{"compound": "Li5Cl3Br2", "space_group": "R-3m", "system": "(11-20) slab, 5.4 Å thin film", "method": "DFT-LDA", "calculated band gap E_g [eV]": 4.12}
{"compound": "WSSe", "space_group": "P-3m1", "system": "two-dimensional (2D) nanosheet, number of layers: 4", "measured": "WSSe (P3m1): optical gap 1.89 eV (film, 1 layer, 4 K, reflectance contrast and photoluminescence)", "method": "r²SCAN", "calculated band gap E_g [eV]": 1.09}
{"compound": "In2GaAs3", "space_group": "P3m1", "method": "HSE06+D3(BJ)", "calculated band gap E_g [eV]": 0.41}
{"compound": "GaSe", "system": "two-dimensional (2D) nanosheet", "method": "HSE", "calculated band gap E_g [eV]": 2.71}
{"compound": "Ga2In3P2As3", "space_group": "R3m", "system": "(11-20) slab, 8.2 Å thin film", "method": "HSE", "calculated band gap E_g [eV]": 1.81}
{"compound": "GaInSe2", "space_group": "R3m", "method": "r²SCAN", "calculated band gap E_g [eV]": 0.71}
{"compound": "SnGeO4", "space_group": "Cmmm", "method": "GGA-PBEsol", "calculated band gap E_g [eV]": 0.93}
{"compound": "antifluorite Mg2Ge", "system": "(111) slab, 7.3 Å thin film", "measured": "bulk Mg2Ge (antifluorite, Fm-3m): band gap 0.54 eV (298 K, indirect)", "method": "GGA-PBEsol", "calculated band gap E_g [eV]": 0.64}
{"compound": "ZnMgO2", "space_group": "P3m1", "system": "(11-20) slab, 4.9 Å thin film", "measured": "Mg0.5Zn0.5O (alloy): band gap 4.5 eV (film, metastable solid solution)", "method": "DFT-LDA", "calculated band gap E_g [eV]": 2.22}
{"compound": "SbNbS4", "space_group": "P2/m", "system": "sheet, 2 layers", "method": "PBE+D3(BJ)", "calculated band gap E_g [eV]": 0.00}
{"compound": "zinc-blende CdSe", "space_group": "F-43m", "system": "(110) surface, 6.5 Å film", "measured": "bulk CdSe (sphalerite, F-43m): band gap 1.7 eV (300 K, direct)", "method": "GGA-PBEsol", "calculated band gap E_g [eV]": 1.46}
{"compound": "Ag", "space_group": "Fm-3m", "measured": "band gap 0 eV (a metal, no gap)", "method": "r2SCAN+SOC", "calculated band gap E_g [eV]": 0.00}
{"compound": "GaAlSb2", "space_group": "Cm", "method": "GGA-PBE", "calculated band gap E_g [eV]": 0.44}
{"compound": "PdLi2O2", "space_group": "Immm", "system": "(010) slab, 7.6 Å thin film", "method": "HSE06@PBE", "calculated band gap E_g [eV]": 2.77}
{"compound": "Ga2Cs2Br3Cl3", "space_group": "Fmm2", "system": "(110) slab, 15.0 Å thin film", "method": "HSE", "calculated band gap E_g [eV]": 1.66}
{"compound": "RuMoSi", "space_group": "F-43m", "system": "(110) slab, 4.1 Å thin film", "method": "r²SCAN", "calculated band gap E_g [eV]": 0.00}
{"compound": "Ti2SiGe", "space_group": "C2/m", "system": "(010) slab, 5.5 Å thin film", "method": "GGA-PBEsol", "calculated band gap E_g [eV]": 0.00}
{"compound": "Na2KSbS4", "space_group": "I-42m", "system": "(001) slab, 3.9 Å thin film", "method": "HSE06@PBE", "calculated band gap E_g [eV]": 3.54}
{"compound": "PbO", "space_group": "Pmn21", "system": "sheet, 3 layers", "measured": "bulk PbO (α-PbO litharge, tetragonal, P4/nmm): band gap 1.92 eV", "method": "HSE06@PBE", "remark": "doubtful: the k-points may have missed a band edge, or a crossing of bands", "calculated band gap E_g [eV]": 2.84}
{"compound": "tetragonal ZrO2", "system": "(100) slab, 9.0 Å thin film", "measured": "bulk ZrO2 (tetragonal, P42/nmc): band gap 5.8 eV", "method": "HSE06@PBE", "calculated band gap E_g [eV]": 4.73}
{"compound": "Y4As2Se3", "space_group": "P-6m2", "method": "r²SCAN", "calculated band gap E_g [eV]": 0.00}
{"compound": "SnAl3Y2Si", "space_group": "Cm", "system": "(010) slab, 10.3 Å thin film", "method": "GGA-PBEsol", "calculated band gap E_g [eV]": 0.00}
{"compound": "In2PSb", "space_group": "P3m1", "system": "(11-20) surface, 4.4 Å film", "method": "HSE06+D3(BJ)", "calculated band gap E_g [eV]": 2.28}
{"compound": "In2GaAlSb4", "space_group": "P3m1", "method": "DFT-LDA", "calculated band gap E_g [eV]": 0.00}